compound, space group, case, method, remark, highest zone-center phonon frequency [cm⁻¹], observed
YCuTl₅, P4/mmm, at the lattice parameters of YCuIn₅, DFT (r2SCAN), without LO-TO splitting, 157, -
silver tetrachloroaurate, C2/c, "biaxial ε_∥ = -2%, (001) plane", HSE06+D3(BJ), without LO-TO splitting, 369, -
V₄CoAg, P4/mmm, -, SevenNet-l3i5 (machine-learned potential), without LO-TO splitting, 256, -
CsRbHCl, R3m, "+1.6% biaxial strain parallel to (0001), zero out-of-plane strain", DFT (r2SCAN), without LO-TO splitting, 534, -
Pd4Se, P-421c, +3.6% uniaxial strain along [001], PET-OMAD-S (machine-learned potential), without LO-TO splitting, 231, -
Ta₂GaC, R3̄m, -, DFT (PBEsol), without LO-TO splitting, 700, -
SnGe₁₂Si₃, P3m1, "+3% biaxial strain parallel to (0001), zero out-of-plane strain", PET-MAD-S 1.6 (machine-learned potential), without LO-TO splitting, 382, -
TiCoPtGa, I4̄m2, under 4 GPa, DFT (r2SCAN), without LO-TO splitting, 298, -
In2Al2N3As, Cm, on the lattice of In2Al2N3P, DFT (r2SCAN), without LO-TO splitting, 695, -
LiScNiSi, F4̄3m, "biaxial ε_∥ = +1.2%, (001) plane", Hartree-Fock, without LO-TO splitting, 430, -
C15b MgCu₄Sn, -, "biaxial ε_∥ = +1%, (001) plane", DFT (r2SCAN), without LO-TO splitting, 303, -
InScGe₂O₇, C2, -, DFT (PBEsol), without LO-TO splitting, 959, -
Ba₂ScO₃, Immm, "ε_[001] = -0.75%, uniaxial", hybrid DFT (HSE06), without LO-TO splitting, 474, -
In₄Al₂PSb₅, P3m1, -, DFT (r2SCAN), without LO-TO splitting, 335, -
MnZn₂CoSe₄, P4̄2m, -, MACE-MPA-0 (machine-learned potential), doubtful: it relaxed to a cell whose proportions differ from the given one's by over 8%; without LO-TO splitting, 200, -
Pt₂SSe₂Te, P3m1, -, r²SCAN+rVV10, without LO-TO splitting, 308, -
TaW₄, R3̄m, "biaxial ε_∥ = -1%, (112̄0) plane", EAM (force field), without LO-TO splitting, 211, -
IBr, P21/c, at 2 GPa, r²SCAN+D3(BJ), doubtful: it relaxed to a cell whose proportions differ from the given one's by over 8%; without LO-TO splitting, 229, -
high-temperature tetragonal niobium oxyphosphate, -, -, SevenNet-0+D3(BJ) (machine-learned potential), without LO-TO splitting, 1109, -
SC16 aluminum arsenide, -, -, GAM, without LO-TO splitting, 339, "AlAs (zinc blende, F-43m): highest zone-centre phonon 363 cm⁻¹ (Raman)"
Y2CrN, R-3m, -1.5% biaxial strain in the (0001) plane, DFT (r2SCAN), without LO-TO splitting, 378, -
SnW₂Se₆, C2/m, -, r²SCAN+rVV10, without LO-TO splitting, 299, -
WMo₂Se₂Te₄, P3m1, "biaxial ε_∥ = +1%, (0001) plane", rVV10, without LO-TO splitting, 276, -
TaRh₅, Cmmm, -, DFT (PBEsol), without LO-TO splitting, 249, -